Computed values

Compound & Space group & Functional & Calculated bandgap energy [eV] & experiment \\
\hline
Mg2ZnN2 & P-3m1 & DFT-r2SCAN & 1.30 & - \\
CsRh2Si2 & I4/mmm & DFT-r2SCAN & 0.00 & - \\
Sb$_2$O$_2$BrCl & Pm & DFT-HSE06 & 2.98 & - \\
Th$_2$HgN$_2$Se$_2$ & P$\bar{4}$m2 & DFT-HSE06 & 1.35 & - \\
CsTaO$_4$H$_2$ & P31m & DFT-r2SCAN & 4.03 & - \\
rhombohedral YOF & - & r2SCAN+D4 & 5.50 & band gap = 7.2 eV (powder) \\
WAs$_2$ (tungsten arsenide) & C2/m & DFT-HSE06 & 0.00 & - \\
ThIrSi (thorium iridium silicide) & P6$_3$/mmc & DFT-r2SCAN & 0.00 & ThIrSi (tetragonal, I41md): band gap = 0 eV (a metal, no gap) \\
Al10SiO17 & P63mc & DFT-HSE06 & 6.64 & - \\
TlSb$_2$O$_3$I & R3 & r2SCAN+rVV10 & 2.48 & - \\
wurtzite LaN & P6$_3$mc & DFT-r2SCAN & 1.45 & - \\
stannite SnHgCu$_2$S$_4$ & - & DFT-HSE06 & 0.80 & band gap = 0.83 eV (powder, UV/Vis/NIR diffuse reflectance) \\
LiSbTe$_2$ & R$\bar{3}$m & r2SCAN+rVV10 & 0.96 & - \\
Sb$_2$AsO$_8$P & P$\bar{1}$ & DFT-r2SCAN & 4.13 & - \\
CaO & P63/mmc & DFT-HSE06 & 5.36 & CaO (rock-salt, Fm-3m): band gap = 7.09 eV \\
MgO$_2$ (magnesium oxide) & Pa$\bar{3}$ & DFT-HSE06 & 6.38 & MgO2 (Pa-3): optical gap = 4.41 eV (nanostructure, UV-Vis absorption) \\
half-Heusler RhScTe & - & an optimally tuned hybrid with spin-orbit coupling & 0.80 & - \\
RbSb$_3$Te$_5$ & Pnma & r2SCAN+rVV10 & 0.65 & - \\
RbBF$_4$ & I4$_1$/amd & r2SCAN+rVV10 & 8.86 & - \\
K$_3$TlF$_4$ (potassium thallium fluoride) & Pm$\bar{3}$m & DFT-HSE06 & 4.63 & - \\
Be$_3$CrO$_6$ (beryllium chromium oxide) & P31m & DFT-r2SCAN & 1.77 & - \\
Zn4Si2O7(OH)2·H2O & Imm2 & DFT-HSE06 & 5.26 & - \\
Nb$_3$C$_2$Se$_2$ & R$\bar{3}$m & optB86b-vdW & 0.00 & - \\
Bi2InSe4I & R3m & DFT-HSE06 & 1.33 & - \\
hexagonal MgCsCl$_3$ & - & DFT-HSE06 & 6.65 & band gap = 8.5 eV \\
baddeleyite-type NbON & P2$_1$/c & DFT-HSE06 & 2.76 & NbON (P21/c): optical gap = 2.1 eV (at an unstated temperature, on a film) \\
intermetallic Pd$_3$CdTl$_2$ & P6/mmm & DFT-HSE06 & 0.00 & - \\
KMg$_4$As$_3$ (potassium magnesium arsenide) & P4/mmm & DFT-HSE06 & 1.55 & - \\
BPS4 & I222 & DFT-r2SCAN & 2.45 & BPS4 (alloy, Ibam): band gap = 3.3 eV (UV-vis-NIR spectroscopy) \\
Cs$_2$O (cesium oxide) & P$\bar{3}$m1 & DFT-HSE06 & 2.15 & Cs2O (R-3m): band gap = 2.0 eV \\
stannite-type GaZn$_2$CuS$_4$ & - & DFT-r2SCAN & 1.72 & - \\
intermetallic NiPb & P6$_3$/mmc & DFT-r2SCAN & 0.00 & - \\